Calculated properties

VY₂AsO₈ (space group I4̄m2, #119) was studied in SCAN0, where its calculated VBM–CBM gap equals 6.1 eV.
TaCo2In (space group Fm-3m) was studied in HSE06 hybrid DFT, where its calculated VBM–CBM gap equals 0.0 eV.
Within HSE06 hybrid DFT, TiTaSiC₃ (space group P3m1, #156) is found to have a calculated VBM–CBM gap of 0.0 eV.
Within r2SCANh, AlSc₂YO₆ (space group R3, #146) is found to have a calculated VBM–CBM gap of 5.8 eV.
Mo₃Ge₄Si₂ (space group C222, #21) was studied in HSE06 hybrid DFT, where its calculated VBM–CBM gap equals 0.3 eV.
ScSbO₄ (space group P2₁/c, #14) was studied in B1WC, where its calculated VBM–CBM gap equals 3.8 eV.
Measurements on unstrained TiSe2 (1T, normal state (1x1x1), P-3m1) find a band gap of 0.08 eV (300 K, ARPES). Within GFN1-xTB (tight binding), TiSe₂ (space group Pbcn, #60) (under biaxial strain of -1.6% in the (001) plane) (remark: doubtful: it relaxed to a cell whose proportions differ from the given one's by over 8%) is found to have a calculated VBM–CBM gap of 0.0 eV.
CsLaO2 (space group P63/mmc) was studied in DFT (PBEsol), where its calculated VBM–CBM gap equals 2.9 eV.
Within HSEsol+SOC, RuIr (space group C2/m, #12) is found to have a calculated VBM–CBM gap of 0.0 eV.
Within mBEEF, TmBi2S4Br (space group P4/mmm) is found to have a calculated VBM–CBM gap of 0.0 eV.
Measurements on unstrained NbS2 (P63/mmc) find a band gap of 0 eV (a metal, no gap). 3R-NbS₂ (+1.5% shear, axes [112̄0] and [11̄00]) was studied in optB88-vdW, where its calculated VBM–CBM gap equals 0.0 eV.
Hg2Zn3Se4Te (space group R3m) (at 4 GPa) was studied in r2SCAN meta-GGA, where its calculated VBM–CBM gap equals 0.3 eV.
Within HISS, RuNb₃ (space group Fm3̄m, #225) is found to have a calculated VBM–CBM gap of 0.0 eV.
When LuPO4 (I41/amd) is measured, the optical gap is 8.6 eV (host exciton creation energy). Within DD-RSH-CAM, LuPO4 (space group P4/nbm) is found to have a calculated VBM–CBM gap of 8.4 eV.
Within SCAN, MoWSiGe₃ (space group Cm, #8) (ε_[100] = -0.5%, uniaxial) is found to have a calculated VBM–CBM gap of 0.0 eV.
Within HSE06 hybrid DFT, CuAu₂ (space group P1̄, #2) is found to have a calculated VBM–CBM gap of 0.0 eV.